Ag9Au [Pmmm]; HSE06; calculated Eg: 0.00 eV
HgMgTe3Zn [Imm2]; GGA-PBEsol; conduction-band effective mass: 0.07 mₑ
Al2PSb [Pmc21]; HSE06; cell length a: 4.095 Å; b-axis lattice constant: 7.109 Å; lattice parameter c: 6.740 Å; mass per unit volume: 3.499 g/cm³; mean distance to the closest neighbouring atom: 2.449 Å
CoPbS2 [P4/nmm], antiferromagnetic order between adjacent (100) planes; GAM (remark: doubtful: it includes the strain energy of another functional's geometry); energy relative to the ferromagnetically initialized state: 8.63 meV per Co atom
Cl6KTc [R-3m]; GAM; calculated Eg: 0.00 eV
Co5NiPt4 [Pmmm]; LDA; lowest zone-center optical phonon frequency (negative if imaginary): 53.85 cm-1
Co2Cu3In5 [P3m1]; AM05; net magnetic moment μ: 0.13 μB per atom
AsGa2In4P5 [P3m1], under uniaxial strain of +4.5% in the [1-100] direction; GFN1-xTB (tight binding); mean atomic volume: 25.4 Å³/atom
As2GeTe4 [R-3m], under uniaxial strain of -1% in the [11-20] direction; EV93 (remark: doubtful: the gap is so narrow that the bands may be crossed or inverted); calculated direct gap Eg,dir: 0.275 eV
C3SiZr8 [R-3m]; SevenNet-l3i5 (machine-learned potential); lowest zone-center optical phonon frequency (negative if imaginary): 108.7 cm-1
CaWS4 [I41/a]; PET-MAD-S 1.6 (machine-learned potential); lowest zone-center optical phonon frequency (negative if imaginary): 66.09 cm-1
Ba2CuPt [Amm2]; r²SCAN (remark: doubtful: two programs disagree under PBEsol); b-axis lattice constant: 4.540 Å; lattice parameter c: 11.87 Å
hexagonal-diamond germanium [P63/mmc], +3% biaxial strain parallel to (11-20); GGA-PBEsol; mean atomic volume: 23.9 Å³/atom; vs expt.: unstrained Ge (Fd-3m): volume 22.63 Å³/atom (diffraction)
Hf4Ru3Zn [P4/mmm]; r²SCAN; calculated Eg: 0.00 eV
Nb7Ni [R-3m], at the lattice parameters of Nb7Pt; optPBE-vdW; electronic density of states near the Fermi level (within about 0.4 eV): 1.043 states/eV per atom
Ga4SeSi2Te [I-4], external pressure of 2 GPa; HSE06; volume strain εV: -3.069 %
Br2CSe4 [Pna21], under uniaxial strain of -0.75% in the [010] direction; HSE06+D3; largest C–ligand distance in the first coordination shell: 1.849 Å; mean strain normal to the load axis: 0.168 %
Al2Ga2NP3 [Cm]; r²SCAN; heat of formation: -0.63 eV/atom
CdO6SnZn3 [R3m]; SevenNet-0 (machine-learned potential) (remark: without LO-TO splitting); highest-frequency Γ mode without LO–TO splitting: 564 cm-1
Al2NiRu2 [I4mm], under uniaxial strain of -2.4% in the [001] direction; GGA-PBEsol; electronic density of states near the Fermi level (within about 0.2 eV): 1.087 states/eV per atom; strain energy: 4.008 meV/atom; uniaxial stress (tension positive): -4.204 GPa
Nb2ReS8V [Imm2]; rVV10 (remark: without LO-TO splitting); highest-frequency Γ mode without LO–TO splitting: 421 cm-1
Cu2Se4SnSr [I-42m], external pressure of 6 GPa; HSE06; calculated direct gap Eg,dir: 1.052 eV
Co4In3Sn2Sb [P3m1]; OFR2; heat of formation: 0.05 eV/atom
Sb3Se4 [R-3m]; LDA (VWN); calculated Eg: 0.00 eV
Ni3AgCu2Sb2 [R3m]; r²SCAN; mean atomic volume: 14.4 Å³/atom
Li2CuPS4 [I-42m]; MACE-MPA-0 (machine-learned potential); lowest zone-center optical phonon frequency (negative if imaginary): 90.15 cm-1
BaMgZn2 [R3m]; r²SCAN; mean atomic volume: 27.5 Å³/atom
B3Ti2Zr2 [C2/m]; PET-OMat-S (machine-learned potential); arithmetic mean of the Voigt and Reuss shear moduli: 60.79 GPa; VRH Young's modulus: 155.6 GPa; Poisson's ratio (Hill): 0.280; longitudinal acoustic velocity (polycrystalline average): 6.342 km s⁻¹; polycrystalline transverse sound velocity: 3.507 km s⁻¹; Debye temperature from elastic wave velocities: 472.7 K
InGa3PSb3 [Amm2], -3% biaxial strain in the (100) plane; HSE06; photon energy at which the absorption coefficient reaches 10 μm⁻¹: 2.073 eV; spectral reflectance at 589 nm: 38.84 %; refractive index at a wavelength of 589 nm: 4.242; refractive index at a wavelength of 193 nm: 1.172; imaginary part of the refractive index at 193 nm: 2.715
Al3Ge2La3Ni [P-62m]; r²SCAN; spectral reflectance at 589 nm: 55.01 %; refractive index at a wavelength of 589 nm: 3.865; imaginary part of the refractive index at 589 nm: 3.271; refractive index at a wavelength of 193 nm: 1.309; imaginary part of the refractive index at 193 nm: 2.242
CaO6PbSn2 [P4/mmm]; SevenNet-l3i5 (machine-learned potential); energy relative to the Pmm2 phase: 25.39 meV/atom
Ta2Se3 [P21/m]; AM05; calculated Eg: 0.00 eV